According to HSE06, FeCo4 in R-3m has a formation energy from the elements of -0.16 eV/atom.

According to TM, güggenite (Cu₂MgO₃) has a formation energy from the elements of -1.31 eV/atom.

According to r2SCAN, F₆LiV in No. 225 has a formation energy from the elements of -3.04 eV/atom.

At the PBEsol level, BaCa4Cd in P4/mmm shows a formation energy from the elements of -0.10 eV/atom.

At the r2SCAN+SOC level, AlLa₂Zn₃ in No. 8 shows a formation energy from the elements of -0.44 eV/atom.

According to rMS-RPBEl, Au₃VY₂ in No. 166 (remark: doubtful: it includes the strain energy of another functional's geometry) has a formation energy from the elements of -0.55 eV/atom.

According to r2SCAN+D3(BJ), CsLiTe in No. 187 (remark: doubtful: it includes the strain energy of another functional's geometry) has a formation energy from the elements of -1.21 eV/atom.

According to PET-OMat-S (machine-learned potential), NaRhTe₂ in No. 164 has a formation energy from the elements of -0.59 eV/atom.

At the LDA level, fluorite-type PtAl2 in Fm-3m shows a formation energy from the elements of -0.91 eV/atom. When it is measured, the formation enthalpy is -252 kJ/mol, or -0.8706 eV/atom (quoted from the de Boer and Pretorius compilations).

According to PET-OMAD-S (machine-learned potential), InIr₂Sc in No. 225 has a formation energy from the elements of -0.62 eV/atom.

At the RPA@r2SCAN level, InSSeZr in No. 160 (remark: doubtful: it includes the strain energy of another functional's geometry) shows a formation energy from the elements of -1.21 eV/atom.

At the r2SCAN level, N₆Nb₅Zr in No. 155 shows a formation energy from the elements of -1.36 eV/atom.

According to SevenNet-0+D3(BJ) (machine-learned potential), Au2CdSiSe2Te2 in C2 has a formation energy from the elements of -0.19 eV/atom.

At the optB86b-vdW level, TiHfSi2 in Pmc21 (remark: doubtful: it includes the strain energy of another functional's geometry) shows a formation energy from the elements of -0.77 eV/atom.

According to LDA, La₂O₆SnSr in No. 146 has a formation energy from the elements of -3.15 eV/atom.

At the HSE06 level, Au₅V in No. 123 (remark: not the ground state; doubtful) shows a formation energy from the elements of 0.03 eV/atom.

According to r2SCAN, BeKLiTe₂ in No. 156 has a formation energy from the elements of -0.86 eV/atom.

At the BEEF-vdW level, PtSe₈SnZr₂ in No. 156 shows a formation energy from the elements of -0.84 eV/atom.

According to r2SCAN+rVV10+SOC, CdS₇Zn₆ in No. 160 (remark: doubtful: it includes the strain energy of another functional's geometry) has a formation energy from the elements of -0.99 eV/atom.

According to r2SCAN, Cl₃V in No. 167 has a formation energy from the elements of -1.55 eV/atom. Experiment gives Cl3V (R-3) a formation enthalpy of -580.8 kJ/mol, or -1.505 eV/atom (298 K, standard value quoted from the CRC Handbook).

At the r2SCAN level, MgSe₄SiTl₂ in No. 121 shows a formation energy from the elements of -0.79 eV/atom.

According to rSCAN, LaLuCu2O2Se2 in P4mm (remark: doubtful: it includes the strain energy of another functional's geometry) has a formation energy from the elements of -2.15 eV/atom.

At the PBEsol level, AgCo₂Ga₂ in No. 164 shows a formation energy from the elements of 0.07 eV/atom.

According to r2SCAN, Cd2MgZn3S6 in P1 has a formation energy from the elements of -1.04 eV/atom.